crystal & symmetry & functional & volume [Å³/atom] & observed \\
\hline
ordered Sn0.625Si0.375 & P-43m, No. 215 & PET-OMAD-S (machine-learned potential) & 28.8 & - \\
Y2ScAlN4 & P2/m, No. 10 & PBE & 12.4 & - \\
YAg4In & F-43m, No. 216 & PET-OMat-S (machine-learned potential) & 20.6 & - \\
Li2O & Fm-3m & PBE+D3(BJ) & 8.0 & volume 8.22 Å³/atom (diffraction) \\
TiSnO4 & Cmmm, No. 65 & PBE & 11.6 & - \\
CdTeMoO6 & P-421m, No. 113 & PBE+D3(BJ) & 14.2 & volume 14.07 Å³/atom (293 K, diffraction) \\
HfGeSi4N8 & Pm, No. 6 & GFN1-xTB (tight binding) & 12.2 & - \\
SnS2 & Fd-3m, No. 227 & PBE & 24.5 & - \\
ordered CdS0.5Se0.5 & Pmn21, No. 31 & PET-MAD-S 1.6 (machine-learned potential) & 27.0 & - \\
wurtzite CdSe & P63mc & PBEsol & 28.3 & volume 28.05 Å³/atom (diffraction) \\
Ba2PtH6 & Cmce & PET-MAD-S 1.6 (machine-learned potential) & 14.4 & - \\
MgZrRuIn & P4mm, No. 99 & PBEsol & 18.8 & - \\